Simulation summary

Ti$_{2}$NbTaSi$_{4}$ (Pmmm) (+1.6% (010) biaxial strain) was studied in WC, where its density of electronic states g(E) within roughly 0.2 eV on either side of the Fermi level equals 0.556 states/eV per atom.
white tin (tin) (-1.6% axial strain in the [110] direction) was studied in PBE+D3(BJ), where its volume per atom equals 27 A^3/atom. In the lab, unstrained Sn (I41/amd) shows a volume of 27.05 Å³/atom (diffraction).